1. magnesium mercury telluride (MgHgTe2) [Pmn21], (100) facet, 11.5 Å thick film: r²SCAN+rVV10+SOC (remark: doubtful: it includes the strain energy of another functional's geometry) surface energy 0.36 J m-2
2. X1-lutetium monosilicate: HSE06 hybrid DFT calculated widest band gap in the vicinity of the Fermi level 6.281 eV, calculated HOMO-LUMO gap 6.281 eV; vs observed: Lu2SiO5 (C2/c): optical gap = 6.6 eV (8 K)
3. NiAuIn4 intermetallic [P4/mmm], (101) facet, 3.7 Å thick film: AM05 (remark: doubtful: it includes the strain energy of another functional's geometry) surface energy 0.79 J m-2
4. CuGaSi2O6 [R3], neutral O vacancy (next to 1 Cu and 2 Si), 40-atom cell: HSE06 hybrid DFT calculated widest band gap in the vicinity of the Fermi level 2.673 eV, calculated HOMO-LUMO gap 2.673 eV
5. thallium mercury chloride (TlHgCl3) [Pnma], (010) facet, 8.6 Å thick film: HISS (remark: doubtful: it includes the strain energy of another functional's geometry) surface energy 0.09 J m-2
6. indium chromium gallium fluoride (InCrGaF6) [C2], F_i^{0} defect, 27-atom simulation cell, with respect to the elemental phases: DFT (PBEsol) energy of formation -3.52 eV
7. magnesium zirconium nitride (MgZr3N) [Cmcm], Ta_Zr defect (15-fold site), on 1 of 18 sublattice sites: r²SCAN-L density of states within about 0.4 eV of the Fermi energy 0.646 states/eV per atom
8. HfZr3S4Se4 [P3], P substituting for S (next to 1 Hf and 2 Zr), 1 in 12: HSE06+D3(BJ) (remark: doubtful: it includes the strain energy of another functional's geometry) substitution energy 3.04 eV
9. SSeSi [Cmmm]: HSE12s calculated widest band gap in the vicinity of the Fermi level 3.134 eV, calculated HOMO-LUMO gap 3.134 eV
10. cadmium mercury telluride (Cd3HgTe4) [P-4m2], Se_Te defect (next to 2 Cd and 2 Hg), with 12.5% selenium: TASK calculated widest band gap in the vicinity of the Fermi level 1.183 eV, calculated HOMO-LUMO gap 1.183 eV; vs observed: Cd0.75Hg0.25Te (alloy, F-43m): optical gap = 1.15 eV (film, electrodeposited as x = 0.72, annealed at 300 C with Hg loss, optical absorption)
11. BiLaO2Te(100) surface [I4mm], 8.1 Å thick film: HSE03 calculated electronic band gap 1.92 eV
12. potassium sodium copper telluride (KNaCu2Te2) [P-3m1], (11-20) facet, 11.0 Å thick film: HSE06 hybrid DFT calculated electronic band gap 2.13 eV
13. tantalum niobium sulfide (TaNbS4) [C2/m]: r²SCAN+D3(BJ) volume 19.2 Å^3/atom
14. barium zinc aluminum germanide (BaZn2AlGe) [I4mm], (100) facet, 6.7 Å thick film: DFT-LDA (remark: doubtful: it includes the strain energy of another functional's geometry) surface energy 1.15 J m-2
15. HfPdAu2 [Pmmn], (001) surface, 5.0 Å film: DFT (PBEsol) density of states within about 0.2 eV of the Fermi energy 0.474 states/eV per atom
16. Ca2Ir2GaAl intermetallic [C2/c], (001) facet, 8.3 Å thick film: r2SCAN meta-GGA density of states within about 0.2 eV of the Fermi energy 0.501 states/eV per atom
17. LiCa2TcH6 [Fm-3m], neutral O interstitial, 40-atom cell, from the pure elements: DFT (PBEsol) energy of formation -3.31 eV
18. strontium magnesium zinc fluoride (SrMgZn2F8) [Cmmm]: HISS calculated Eg (direct) 8.447 eV
19. Ba4Au3 [C2/m]: PBEsol+D3(BJ) (remark: doubtful: it includes the strain energy of another functional's geometry) heat of formation -0.44 eV per atom
20. AsLaNRu [P4/nmm], v_La^{0} defect, supercell size: 32 atoms: r2SCAN meta-GGA greatest distance moved by any host atom 0.231 Å
21. BaAgAlGe2 [I-4m2], neutral Al-on-Ag antisite, 25-atom cell, from the pure elements: r2SCAN meta-GGA energy of formation 0.15 eV
22. TaNbW4Mo10 intermetallic [P4/mmm]: r2SCAN meta-GGA calculated density 12.83 g/cc, average nearest-neighbor distance 2.744 Å, length of lattice vector a 6.341 Å, lattice parameter c 6.337 Å, mean separation ⟨d⟩ between niobium and its 8 closest neighbors 2.743 Å, mean separation ⟨d⟩ between tantalum and its 8 closest neighbors 2.747 Å
23. molybdenum thallium oxide (MoTlO4) [Cmmm]: r2SCAN meta-GGA volume 12.9 Å^3/atom
24. francium yttrium oxide (FrYO2) [P63/mmc], v_Fr^{0} defect, 32-atom simulation cell, with respect to the elemental phases: SCAN+rVV10 (remark: doubtful: it includes the strain energy of another functional's geometry) energy of formation 2.65 eV
25. Cd4HgSeTe4 [Cm], (010) surface, 4.5 Å film: HSE06 hybrid DFT conduction band minimum below the vacuum level 3.29 eV
26. magnesium scandium silicide (MgSc2Si2) [P4/mbm]: r2SCAN meta-GGA calculated density 3.032 g/cc, average nearest-neighbor distance 2.599 Å, length of lattice vector a 6.885 Å, lattice parameter c 3.936 Å, mean separation ⟨d⟩ between silicon and its 9 closest neighbors 2.764 Å
27. scandium chromium hydride (Sc2CrH6) [Fm-3m]: PBEsol+DMFT calculated electronic band gap 0.49 eV
28. Ba4CoNi3Ga8 intermetallic [Cm]: r²SCAN+rVV10 (remark: doubtful: it includes the strain energy of another functional's geometry) heat of formation -0.42 eV per atom
29. GaAlSSe2 [Cc], neutral Se vacancy (next to 2 Al and 1 Ga), 30-atom cell, from the pure elements: HSE06 hybrid DFT energy of formation 3.39 eV
30. indium gallium aluminum arsenide (In3Ga2AlAs6) [Pmm2], v_As^{0} defect (site 2 of 4), 24-atom simulation cell, with respect to the elemental phases: HSE06 hybrid DFT (remark: doubtful: it includes the strain energy of another functional's geometry) energy of formation 3.12 eV
31. SrCa2LaRu intermetallic [P4/mmm], v_La^{0} defect, supercell size: 30 atoms: MGGAC density of states within about 0.4 eV of the Fermi energy 0.845 states/eV per atom
32. HfCrRuAl intermetallic [F-43m], (110) facet, 11.0 Å thick film: r2SCAN meta-GGA highest spin magnetic moment among all atomic sites 3.588 μ_B